First-principles data

Q: What does DD-RSH-CAM give for the point defect Al_Zn in MgZnS2 in Pmn2_1 (on 1 of 16 sublattice sites)?
A: The calculated max. energy gap near EF is 3.916 eV and the maximum atom-resolved spin moment is 0.026 μB.

Q: What does DFT-LDA give for a sheet of Ta2CSb2 in R-3m (3 layers)?
A: The calculated band gap Eg is 0.00 eV.

Task: estimate the MACE-MPA-0 (machine-learned potential) result for Pt4SSe4Te3 in Pm (remark: doubtful: it includes the strain energy of another functional's geometry).
Answer: formation enthalpy -0.36 eV atom⁻¹

Q: What does SevenNet-0 (machine-learned potential) give for the (1 1 0) surface of Ta5Pd in P4/mmm (9.3-Å-thick slab)?
A: The specific surface energy is 2.10 J/m².

Task: estimate the DFT-LDA result for the point defect Vac_Cu^{0} in Au2CuZn4 in R-3m (28-atom supercell, elemental reference states) (remark: doubtful: it includes the strain energy of another functional's geometry).
Answer: formation energy 1.53 eV

Task: estimate the DFT (PBEsol) result for the point defect C_P in Ta4CoP in I422 (on 1 of 4 sublattice sites).
Answer: near-Fermi-level density of states (DOS, window half-width ≈ 0.4 eV) 0.710 states/eV per atom

Task: estimate the DFT (PBEsol) result for the point defect Cr_S^{0} (next to 3 Cr and 1 Zn) in Cr4AgZnS8 in I-4m2 (supercell of 28 atoms).
Answer: near-Fermi-level density of states (DOS, window half-width ≈ 0.4 eV) 0.243 states/eV per atom, spin polarization ratio near the Fermi energy 21.36 %, M_tot per cell 29.58 μB and maximum atom-resolved spin moment 3.567 μB

Q: What does r2SCAN meta-GGA give for the (1 1 0) surface of RhPt2Ni2Al5 in P4/mmm (4.2-Å-thick slab)?
A: The nearest-neighbor distance averaged over all atoms is 2.487 Å, the separation of the film's two opposite outermost atomic planes is 2.229 Å and the shortest nearest-neighbor distance is 2.432 Å.

Task: estimate the AM05 result for the point defect Sn_Ca^{0} in Ca2CoSn8 in P4/mmm (33-atom supercell, elemental reference states) (remark: doubtful: it includes the strain energy of another functional's geometry).
Answer: formation energy 2.02 eV

Task: estimate the DFT (PBEsol) result for WRu4 in I4/m.
Answer: volume per atom 13.9 Å3/atom

Task: estimate the TM result for Heusler FeCo2Ge.
Answer: near-Fermi-level density of states (DOS, window half-width ≈ 0.4 eV) 0.827 states/eV per atom and maximum atom-resolved spin moment 2.939 μB

Measurements on CsH (Fm-3m) find a band gap of 4.4 eV (at zero pressure).
Task: estimate the PBEsol+D3(BJ) result for the point defect Vac_Cs^{0} in CsH (caesium hydride) in P6_3/mmc (supercell of 36 atoms).
Answer: calculated max. energy gap near EF 1.932 eV and calculated ε(lowest unoccupied) − ε(highest occupied) 0.000 eV

Task: estimate the OFR2 result for a two-dimensional (2D) nanosheet of Mo2SSe3 (remark: doubtful).
Answer: E_vac − E_VBM 5.64 eV

Q: What does r2SCAN meta-GGA give for the (110) surface of BaSrIn in F-43m (8.6 Å film)?
A: The E_vac − EF is 2.70 eV.

Q: What does PET-OMat-S (machine-learned potential) give for Al2Mo4W in R3m?
A: The transverse wave speed cT in a polycrystalline solid is 2.818 km s⁻¹ and the Debye temperature from elastic constants is 375.9 K.

Task: estimate the HSE12s result for the (11-20) surface of Ti2SnN in R3m (9.2-Å-thick slab).
Answer: near-Fermi-level density of states (DOS, window half-width ≈ 0.2 eV) 0.379 states/eV per atom

Q: What does HSE06 hybrid DFT give for the point defect Se_B in W2FeB2 in P4/mbm (on 1 of 12 sublattice sites) (remark: doubtful: it includes the strain energy of another functional's geometry)?
A: The ΔE_sub is 5.39 eV.

Task: estimate the HSE06 hybrid DFT result for the point defect Te_Se (site 1 of 2) in a sheet of ZrSe2I2 (on 1 of 12 sublattice sites).
Answer: calculated max. energy gap near EF 2.119 eV and calculated ε(lowest unoccupied) − ε(highest occupied) 2.119 eV

Task: estimate the HSE06 hybrid DFT result for the (010) surface of CaIrO4 in P21/c (5.1 Å film).
Answer: maximum atom-resolved spin moment 0.389 μB

Task: estimate the TASK result for a two-dimensional (2D) nanosheet of Hf2Zr3Se10 in C2/m (1 monolayer).
Answer: E_vac − E_VBM 6.03 eV

Task: estimate the DFT-LDA result for the (1 0 0) surface of BaIrGe in P4/nmm (8.4-Å-thick slab) (remark: doubtful: it includes the strain energy of another functional's geometry).
Answer: specific surface energy 0.99 J/m²

Q: What does SCAN give for Mg6SSe5 in C2/m (remark: doubtful)?
A: The electron effective mass is 0.31 m_e.

Task: estimate the r2SCAN+D3(BJ) result for a two-dimensional (2D) nanosheet of HfZrTiTe6 in Cm (1 monolayer).
Answer: near-Fermi-level density of states (DOS, window half-width ≈ 0.2 eV) 0.297 states/eV per atom

Task: estimate the r2SCAN meta-GGA result for the (1 0 0) surface of CaAuGa in Imm2 (6.7-Å-thick slab).
Answer: E_vac − EF 3.81 eV

Q: What does DFT (PBEsol) give for AlPTe2Se2 in P1?
A: The volume per atom is 28.3 Å3/atom.

Task: estimate the DFT (PBEsol) result for the (1 1 0) surface of Zr6C3O2 in C2/m (14.1-Å-thick slab).
Answer: calculated band gap Eg 0.00 eV

Task: estimate the HSE06 hybrid DFT result for wolframite indium orthoniobate.
Answer: calculated band gap Eg 4.87 eV

Q: What does AM05 give for the (100) surface of Na2BaSiSe4 in I-42m (7.4 Å film)?
A: The calculated lowest direct band-gap energy E_dir is 2.594 eV.

Q: What does PET-MAD-S 1.6 (machine-learned potential) give for SrCaCr2O8 in I-4m2?
A: The volume per atom is 14.5 Å3/atom.

Experiment gives MgGeO3 (C2/c) a = 9.604, b = 8.937, c = 5.16 Å (298 K, X-ray powder diffraction, on the paper's own axes).
Q: What does HSE06 hybrid DFT give for clinopyroxene magnesium metagermanate in C2/c?
A: The unit-cell edge length a is 9.624 Å, the unit-cell edge length b is 8.958 Å, the cell length c is 5.167 Å and the conventional unit cell angle β is 101.1 °.

Task: estimate the vdW-DF-cx result for RbLi2BrCl2 in Immm.
Answer: calculated band gap Eg 4.99 eV

Task: estimate the WC result for the point defect Mg_Pt^{0} in MgPtTe in F-43m (supercell of 24 atoms).
Answer: near-Fermi-level density of states (DOS, window half-width ≈ 0.4 eV) 0.293 states/eV per atom